{"compound": "Al2B", "space_group": "P-3m1", "method": "PBEsol", "cell volume per atom [Å^3/atom]": 12.7}
{"compound": "Y2RuZn", "space_group": "P4/mmm", "method": "PBEsol", "cell volume per atom [Å^3/atom]": 20.5}
{"compound": "LaScIn2N4", "space_group": "C2/m", "method": "r2SCAN", "cell volume per atom [Å^3/atom]": 13.9}
{"compound": "TiVGe", "space_group": "I4/mmm", "system": "+0.5% uniaxial strain parallel to [100]", "method": "MACE-MPA-0 (machine-learned potential)", "cell volume per atom [Å^3/atom]": 15.2}
{"compound": "Sr2HgO2Cl2", "space_group": "C2/m", "system": "+0.5% biaxial strain in the (001) plane", "method": "PBEsol", "cell volume per atom [Å^3/atom]": 21.7}
{"compound": "RhBr3", "space_group": "C2/m", "method": "LDA", "cell volume per atom [Å^3/atom]": 24.4}
{"compound": "Ge2P3N", "space_group": "P21", "method": "PBEsol", "cell volume per atom [Å^3/atom]": 16.0}
{"compound": "SrCaSn2S4", "space_group": "P2/m", "method": "optB86b-vdW", "cell volume per atom [Å^3/atom]": 25.1}
{"compound": "CaPtSn", "space_group": "P4/nmm", "method": "HISS", "cell volume per atom [Å^3/atom]": 24.5}
{"compound": "LiYOS", "space_group": "P4/nmm", "method": "r2SCAN", "cell volume per atom [Å^3/atom]": 15.6}
{"compound": "AgCuBr6", "space_group": "P312", "method": "PBEsol", "cell volume per atom [Å^3/atom]": 24.1}
{"compound": "AlGaSb2", "space_group": "R3m", "system": "superlattice period 2 + 2", "method": "LDA", "cell volume per atom [Å^3/atom]": 28.1}
{"compound": "CdFe2SiP", "space_group": "I4mm", "method": "r²SCAN+rVV10", "cell volume per atom [Å^3/atom]": 13.4}
{"compound": "Li3MoS3F3", "space_group": "R3", "method": "BEEF-vdW", "cell volume per atom [Å^3/atom]": 15.8}
{"compound": "InAlGa2Sb4", "space_group": "I-4", "method": "PBEsol", "cell volume per atom [Å^3/atom]": 30.1}
{"compound": "VPt2Ag", "space_group": "P4/mmm", "method": "PET-OMat-S (machine-learned potential)", "cell volume per atom [Å^3/atom]": 15.4}
{"compound": "Ta4NbV2", "space_group": "Cmmm", "method": "PBEsol", "cell volume per atom [Å^3/atom]": 16.5}
{"compound": "SrYInSnO6", "space_group": "R3", "method": "r²SCAN+D3(BJ)-ATM", "cell volume per atom [Å^3/atom]": 14.0}
{"compound": "Zr3B4", "space_group": "Immm", "method": "PBEsol", "cell volume per atom [Å^3/atom]": 11.8}
{"compound": "gamma′-GaSe", "expt.": "GaSe (P63/mmc): volume 24.13 Å³/atom (diffraction)", "method": "r²SCAN+D3(BJ)", "cell volume per atom [Å^3/atom]": 24.6}
{"compound": "RhCo3Al4", "space_group": "P4/mmm", "method": "HSE06", "cell volume per atom [Å^3/atom]": 11.6}
{"compound": "In3TaS4", "space_group": "I-43m", "method": "PBEsol", "cell volume per atom [Å^3/atom]": 26.1}
{"compound": "HgSb2Se2Cl2", "space_group": "C2/m", "system": "ε_biax = +0.8% in the (001) plane", "method": "optB88-vdW", "cell volume per atom [Å^3/atom]": 27.5}
{"compound": "Ba3OS2", "space_group": "P-3m1", "method": "r2SCAN", "cell volume per atom [Å^3/atom]": 28.7}
{"compound": "CaAlAsO", "space_group": "P63mc", "method": "r²SCAN+D3(BJ)-ATM", "cell volume per atom [Å^3/atom]": 18.3}
{"compound": "Ta2V2CN", "space_group": "P3m1", "method": "PBEsol", "cell volume per atom [Å^3/atom]": 12.0}
{"compound": "Cu3InGa2Te6", "space_group": "Cm", "method": "HSE06", "cell volume per atom [Å^3/atom]": 28.7}
{"compound": "Mo2NiAl3", "space_group": "R-3m", "method": "PBEsol", "cell volume per atom [Å^3/atom]": 13.6}
{"compound": "Na3LaO3", "space_group": "Pm-3m", "method": "HSE06", "cell volume per atom [Å^3/atom]": 16.4}
{"compound": "MgZn4Te5", "space_group": "I-4", "method": "PET-OMAD-S (machine-learned potential)", "cell volume per atom [Å^3/atom]": 29.0}
{"compound": "MgLuPt2Al2", "space_group": "P-3m1", "method": "MACE-MPA-0 (machine-learned potential)", "cell volume per atom [Å^3/atom]": 17.7}
{"compound": "Ta2CrMn2V", "space_group": "C2/m", "method": "PET-OMat-S (machine-learned potential)", "cell volume per atom [Å^3/atom]": 13.8}